Computed values

SevenNet-0 (machine-learned potential) gives NbNi₂Si [Fm3̄m, #225] an atomic volume of 12.9 Å³/atom.
SevenNet-0 (machine-learned potential) gives PbCuAsS₄ [I4̄, #82] (I4̄-ordered, unlike-pair fraction 100%) an atomic volume of 25.9 Å³/atom.
MS0 gives AgI₃ [R3̄m, #166] an atomic volume of 39.7 Å³/atom.
PBE+U gives AgFeTi₃O₈ [Cm, #8] an atomic volume of 11.6 Å³/atom.
SevenNet-0 (machine-learned potential) gives YRhH₆ [R3̄m, #166] (ε_[0001] = -3%, uniaxial) an atomic volume of 8.8 Å³/atom.
r2SCAN+rVV10 gives Mo₂S₂SeTe [P3m1, #156] (biaxial ε_∥ = -3%, (0001) plane) an atomic volume of 19.4 Å³/atom.
SevenNet-0+D3(BJ) (machine-learned potential) gives C₅H₇I₂N₅ [Pnma, #62] (remark: doubtful: it relaxed to a cell whose proportions differ from the given one's by over 8%) an atomic volume of 13.1 Å³/atom.
DFT-LDA gives Li₂MgBr₄ [Cmmm, #65] an atomic volume of 21.5 Å³/atom.
r2SCAN meta-GGA predicts that MnFe5Pd2 [Pmmm] (+1% biaxial strain in the (001) plane) has an atomic volume of 13.3 Å³/atom.
r2SCAN meta-GGA gives BiInO₃ (bismuth indate) [Pna2₁, #33] (biaxial ε_∥ = +0.75%, (100) plane) an atomic volume of 14.3 Å³/atom. Experimentally, unstrained BiInO3 (Pna21) has a volume of 13.99 Å³/atom (diffraction).
MACE-MPA-0 (machine-learned potential) gives Li₇Au₂ [P3̄1m, #162] an atomic volume of 17.2 Å³/atom.
MACE-MPA-0 (machine-learned potential) gives In₂Ga₃P₅ [Imm2, #44] (biaxial ε_∥ = +0.8%, (100) plane) an atomic volume of 23.4 Å³/atom.